Computed values

At the r²SCAN level, KBiF₄ (space group P4/mmm) shows a formation energy from the elements of -2.8 eV atom⁻¹.
At the HSE06 level, K₂LiRhCl₆ (space group P-3m1) shows a computed E_g^dir of 3.34 eV.
According to HSE06, orthorhombic PrFeO₃ (remark: 4f moments left out) has a highest magnetic moment on any atom of 3.98 μ_B, a saturation magnetisation μ_0M_s of 0.00 T and an energy of the lowest non-ferromagnetic order relative to the ferromagnetic state of -210 meV per magnetic atom. When PrFeO3 (Pnma) is measured, the saturation magnetisation is 0.0071 T (orthorhombically distorted perovskite).
At the r²SCAN level, YAu₅ (space group F-43m) shows a formation energy from the elements of -0.5 eV atom⁻¹.
According to r²SCAN+U, NaV₄O₅ (space group Cm) has a density of 4.92 g/cm3, a decomposition energy (negative if stable) of 48 meV/atom and a N(E_F) of 0.17 per eV per atom.
At the r²SCAN+U level, lithium vanadyl phosphate (space group Cmme) shows a density of 3.21 g/cm3 and a decomposition energy (negative if stable) of 37 meV/atom.
At the HSE06 level, RbHgCl₃ (space group Pm-3m) shows a computed band gap of 0.5 eV.
According to r²SCAN, Sc2Re3Fe (space group P63/mmc) has a magnetic moment of 0.0 Bohr magnetons per atom.
According to r²SCAN, indium oxide (space group Pnma) has a volume of 12 Å³ per atom. Experimentally, In2O3 (R-3c) has a volume of 12.61 Å³/atom (diffraction).
According to HSE06, Sr₂Bi₂O₂Se₃ (space group C2/m) has a computed E_g^dir of 1.73 eV.
According to r²SCAN+rVV10, HfWS (space group P4/nmm) has a volume of 17 Å³ per atom.
According to r²SCAN, Th3Al2 (space group P4/mbm) has a formation energy from the elements of -0.2 eV atom⁻¹.